DFT results

Zr₂RuOsFe₂Sn₂ [#111] / DFT (r2SCAN) / atomic volume 15.9 Å3/atom
Ca₂RhF₈ [#12] / r2SCAN+D3(BJ) / atomic volume 13.3 Å3/atom
CsRbPdH2 [Cmcm] / DFT (LDA) / atomic volume 22.6 Å3/atom
IrCuZnGa [#119] / r2SCAN+SOC / atomic volume 13.3 Å3/atom
CsK₃Hf₄Te₈ [#160] / DFT (r2SCAN) / atomic volume 32.1 Å3/atom
RbLi2AcBiSb [C2/m] / DFT-PBEsol / atomic volume 31.8 Å3/atom
Hf₂PSe [#160] / DFT (r2SCAN) / atomic volume 18.8 Å3/atom
KHCl2 [C2/m] / PET-OMAD-S (machine-learned potential) / atomic volume 30.2 Å3/atom
Zr₂Nb₃TaGe₄ [#6] / DFT (r2SCAN) / atomic volume 17.5 Å3/atom
NaFeGe₂O₆ pyroxene / PET-OMat-S (machine-learned potential) (remark: not the ground state) / atomic volume 12.2 Å3/atom
CoAu₂CuSn₄ [#156] / PET-OMat-S (machine-learned potential) / atomic volume 20.7 Å3/atom
wurtzite InP / DFT-PBEsol / atomic volume 25.3 Å3/atom [expt.: InP (F-43m): volume = 25.27 Å³/atom (diffraction)]